Calculated properties

At the MACE-MPA-0 (machine-learned potential) level, Ca2VN3 in C2/c shows a mean atomic volume of 14.2 Å³ per atom. Measurements on Ca2VN3 (C2/c) find a volume of 14.09 Å³/atom (293 K, diffraction).
At the DFT-PBEsol level, KSbCrO₃ in Imm2 shows a ΔHf of -1.21 eV atom⁻¹.
According to DFT-PBE, a sheet of ordered InSe₀.₅S₀.₅ (biaxially strained in plane by +1%) (remark: doubtful) has an ionization potential (IP) of 6.20 eV.
According to DFT-PBEsol, a sheet of germanium(II) selenide (remark: without LO-TO splitting) has a top zone-centre optical mode of 236 1/cm.
According to MACE-MPA-0 (machine-learned potential), Au₃Cu₅Sb₈ in P-3m1 (biaxial ε∥ = +1%, (0001) plane) has a mean atomic volume of 21.9 Å³ per atom.
At the SevenNet-0 (machine-learned potential) level, Sr₆SnPbO₂ in Fm-3m (remark: without LO-TO splitting) shows a top zone-centre optical mode of 264 1/cm.
According to RPBE, a sheet of BiSbSe3 has an ionization potential (IP) of 5.66 eV.
According to DFT (LDA), Ru in Fm-3m has an elastic tensor component C44 of 286.5 GPa, a Poisson's ratio from the Hill-averaged bulk and shear moduli of 0.254, an aggregate compressional wave velocity VP of 7.163 km/s, a S-wave velocity of the polycrystalline material of 4.116 km/s and an elastic-constant Debye temperature TD of 575.6 K. When Ru (P63/mmc) is measured, the transverse speed of sound is 3.93 km/s (single crystal, 295 K). When Ru (hcp, P63/mmc) is measured, the Poisson's ratio is 0.25 and the longitudinal speed of sound is 6534 m/s. When Ru (hexagonal, P63/mmc) is measured, the Debye temperature is 600 K.
According to r2SCAN+rVV10, ordered W₀.₅Mo₀.₅Se₂ in P3m1 has a mean atomic volume of 20.3 Å³ per atom.
According to DFT-PBE, KAgBr₂ in P-3m1 has a computed minimum direct band gap of 2.376 eV.
At the DFT-PBE level, baddeleyite (zirconium(IV) oxide) shows a lattice parameter a of 5.176 Å, a b-axis lattice constant of 5.228 Å, a lattice parameter c of 5.364 Å, a volumetric mass density of 5.721 g/cm³, an average distance from each atom to its closest neighbor of 2.088 Å and a β (conventional cell) of 99.68 degrees. When it is measured, a = 5.151, b = 5.212, c = 5.317 Å (high-resolution neutron powder diffraction, on the paper's own axes) and the density is 5.68 g/cm³ (α, monoclinic, 293 K).
At the DFT-PBE level, TaV2MoSe6 in R3 shows a mean atomic volume of 20.0 Å³ per atom.